formula & symmetry & theory & E$_{form}$ [eV per atom] & lab value \\
\hline
tetragonal BaNd$_{2}$O$_{5}$Zn & #140 & GGA-PBE & -2.73 & - \\
A15 GaMo$_{3}$ & - & r²SCAN+D3 & -0.20 & formation enthalpy = -66.4 kJ/mol, or -0.172 eV/atom (powder, high-temperature direct synthesis calorimetry) \\